DFT results

| Formula | Symmetry | System | expt. | Theory | Remark | Result |
|---|---|---|---|---|---|---|
| ordered In0.75Al0.25P0.75As0.25 | Aem2, No. 39 | - | - | PBEsol | - | atomic volume 24.7 A^3/atom |
| In3Sc2Y3N8 | Pm, No. 6 | - | - | PBE | - | shortest Sc–X distance (X in the first shell) 2.089 angstrom; largest Sc–ligand distance in the first coordination shell 2.200 angstrom |
| hcp palladium | - | - | - | PBEsol | - | mean density of states in a window of roughly ±0.2 eV centred on EF 2.375 states/eV per atom |
| ordered Sc0.5In0.5N | R-3m, No. 166 | (10-10) in-plane biaxial strain of +2% | - | PBEsol | - | cell parameter a 3.240 angstrom; lattice parameter c 15.88 angstrom; calculated density 6.380 g/cm³; mean NN distance 2.250 angstrom; shortest N–X distance (X in the first shell) 2.233 angstrom; largest N–ligand distance in the first coordination shell 2.365 angstrom |
| spinel zinc aluminum selenide | - | - | - | PET-OMAD-S (machine-learned potential) | - | polycrystalline longitudinal sound velocity 4.953 km s⁻¹; polycrystalline shear wave velocity 2.725 km s⁻¹; Debye characteristic temperature from elastic data 327.9 K |
| Mo3Mn2FeB | Fd-3m | - | - | PBE | - | largest local magnetic moment (spin contribution) 0.980 Bohr magnetons |
| ordered Hg0.8Mg0.2Se0.2Te0.8 | I-4, No. 82 | +0.75% [110] uniaxial strain | - | LDA | - | atomic volume 32.6 A^3/atom |
| silicon carbide | P63/mmc, No. 194 | - | SiC (R3m): volume = 10.33 Å³/atom (diffraction) | GFN1-xTB (tight binding) | - | atomic volume 17.4 A^3/atom |
| niobium(V) oxide | Pbam, No. 55 | - | Nb2O5 (phase not stated): density = 4.6 g/cm³ (given as specific gravity) | r2SCAN | - | cell parameter a 5.489 angstrom; unit-cell parameter b 12.37 angstrom; lattice parameter c 3.546 angstrom; calculated density 3.667 g/cm³; mean NN distance 1.847 angstrom; shortest Nb–X distance (X in the first shell) 1.793 angstrom |
| In3AlAs4 | Cc | - | - | LAK | doubtful: it includes the strain energy of another functional's geometry | total energy minus that of the Cm configuration in which 42% of pairs are unlike -0.180 meV atom⁻¹ |
| sodium azide | C2/m, No. 12 | - | - | PBEsol | - | atomic volume 14.4 A^3/atom |
| AlMoTiC | P-6m2, No. 187 | - | - | PET-OMAD-S (machine-learned potential) | without LO-TO splitting | highest optical phonon frequency at Γ 680 1/cm |
| TiTa3Nb2C3 | Cm | - | - | PBEsol | - | mean density of states in a window of roughly ±0.2 eV centred on EF 0.325 states/eV per atom |
| Sn3Ag5Au4 | P3m1, No. 156 | (0001) in-plane biaxial strain of -1.2% | - | PBEsol | - | strain along the (0001) plane normal 1.259 % |
| Al4Ba | I4/mmm, No. 139 | - | - | SCAN | - | mean density of states in a window of roughly ±0.2 eV centred on EF 0.253 states/eV per atom |
| cubic strontium nickel tungstate | - | - | Sr2NiWO6 (I4/m): volume = 12.22 Å³/atom (diffraction) | PBEsol | - | atomic volume 12.0 A^3/atom |
| ZnBi2O6 | Pmn21 | - | ZnBi2O6 (P42/mnm): optical gap = 1.53 eV (diffuse reflectance) | r2SCAN | doubtful: the gap is so narrow that the bands may be crossed or inverted | calculated minimum direct band gap 0.085 eV |
| MnCr2O4 | I41md | - | - | PET-OMat-S (machine-learned potential) | doubtful | lowest ω_opt(Γ) (< 0 if imaginary) 186.6 1/cm |
| In2Ba | P4/nmm, No. 129 | - | - | PBE | - | atomic volume 36.1 A^3/atom |
| B2 nickel monosilicide | Pm-3m, No. 221 | - | NiSi (Pnma): volume = 12.09 Å³/atom (diffraction) | PBE | - | atomic volume 11.4 A^3/atom |
| TaLaMg2O6 | P4/mmm, No. 123 | - | - | PBEsol | without LO-TO splitting | highest optical phonon frequency at Γ 832 1/cm |
| ZnEuTe2 | R-3m, No. 166 | - | - | PBE | - | average Fermi velocity 1.287 10⁵ m/s; largest local magnetic moment (spin contribution) 6.587 Bohr magnetons |
| ordered In0.5Al0.5N | P3m1, No. 156 | - | In0.5Al0.5N (alloy, wurtzite, P63mc): optical gap = 2.56 eV (film, sputtered on sapphire, degenerate n-type 10^20-10^21 cm-3, Burstein-Moss shifted) | PBE0 | - | calculated bandgap energy 2.78 eV |
| perovskite cesium calcium chloride | - | (110) in-plane biaxial strain of +3% | - | r²SCAN+rVV10 | - | E(ε) − E(0) 8.905 meV atom⁻¹; mean in-plane stress σ∥ (positive = tensile) 1.468 GPa |